Calculated properties

Task: estimate the RPBE+D3 result for beta-Si3N4 in P63/m (remark: doubtful: it includes the strain energy of another functional's geometry).
Answer: formation energy -0.96 eV/atom
Measurements on it find a formation enthalpy of -828 kJ/mol (powder, 298.15 K, fluorine combustion calorimetry).

Q: What does PBEsol give for ordered Ba0.5Sr0.5SnSe3 in Imm2?
A: The formation energy is -0.92 eV/atom.